With DFT-PBEsol, we obtain for the Ca-La-Ru compound CaLa2Ru (#166) (remark: without LO-TO splitting) a highest phonon wavenumber at q = 0 (without LO–TO splitting) of 137 cm⁻¹.
With PET-OMAD-S (machine-learned potential), we obtain for the aluminum indium phosphide Al2InP3 (#182) (remark: without LO-TO splitting) a highest phonon wavenumber at q = 0 (without LO–TO splitting) of 342 cm⁻¹.
With PET-OMAD-S (machine-learned potential), we obtain for the indium tin antimonide InSnSb (#186) (+1.2% uniaxial strain parallel to [0001]) (remark: without LO-TO splitting) a highest phonon wavenumber at q = 0 (without LO–TO splitting) of 130 cm⁻¹.
Calculations on TaNb5N3 (Cm) with PET-OMat-S (machine-learned potential) (remark: without LO-TO splitting) yield a highest phonon wavenumber at q = 0 (without LO–TO splitting) of 578 cm⁻¹.
Calculations on the titanium selenide Ti2Se (#194) with DFT (r2SCAN) (remark: without LO-TO splitting) yield a highest phonon wavenumber at q = 0 (without LO–TO splitting) of 334 cm⁻¹.
With DFT (LDA), we obtain for chalcopyrite CuBTe2 (remark: without LO-TO splitting) a highest phonon wavenumber at q = 0 (without LO–TO splitting) of 545 cm⁻¹.
With PBEsol+D3, we obtain for F (Fmmm) (at 3 GPa) (remark: without LO-TO splitting) a highest phonon wavenumber at q = 0 (without LO–TO splitting) of 989 cm⁻¹.
Calculations on In4AsPSb2 (#82) (+2% uniaxial strain parallel to [001]) with DFT-PBEsol (remark: without LO-TO splitting) yield a highest phonon wavenumber at q = 0 (without LO–TO splitting) of 297 cm⁻¹.
Calculations on the Sn-Zr compound SnZr3 (#139) with hybrid DFT (HSE06) (remark: without LO-TO splitting) yield a highest phonon wavenumber at q = 0 (without LO–TO splitting) of 209 cm⁻¹.
With DFT-PBEsol, we obtain for HgZn3S3Se (R3m) (remark: without LO-TO splitting) a highest phonon wavenumber at q = 0 (without LO–TO splitting) of 332 cm⁻¹.
Calculations on zincblende CdSe ((110) biaxial strain, ε∥ = -3%, ε⊥ = 0) with DFT (r2SCAN) (remark: without LO-TO splitting) yield a highest phonon wavenumber at q = 0 (without LO–TO splitting) of 184 cm⁻¹. When unstrained CdSe (zincblende, F-43m) is measured, the zone-centre TO phonon is 169 cm⁻¹ (300 K).
With PET-MAD-S 1.6+D3(BJ) (machine-learned potential), we obtain for Rb4AlGa3Si2Ge2 (#44) (remark: without LO-TO splitting) a highest phonon wavenumber at q = 0 (without LO–TO splitting) of 443 cm⁻¹.
Calculations on the Zr-Mo-Zn compound ZrMoZn6 (#123) with hybrid DFT (HSE06) (remark: without LO-TO splitting) yield a highest phonon wavenumber at q = 0 (without LO–TO splitting) of 220 cm⁻¹.
With DFT-PBEsol, we obtain for the Ca-Zn-Al compound CaZn3Al (#107) (remark: without LO-TO splitting) a highest phonon wavenumber at q = 0 (without LO–TO splitting) of 306 cm⁻¹.
Calculations on ZrS3 (P21/m) (+1.5% uniaxial strain along [010]) with HSE06+D3(BJ) (remark: without LO-TO splitting) yield a highest phonon wavenumber at q = 0 (without LO–TO splitting) of 556 cm⁻¹. In experiments on unstrained ZrS3 (P21/m), the highest zone-centre phonon is 525 cm⁻¹ (Raman).
With DFT (r2SCAN), we obtain for the Fe-Co-Mn compound FeCo4Mn (#156) (remark: without LO-TO splitting) a highest phonon wavenumber at q = 0 (without LO–TO splitting) of 301 cm⁻¹.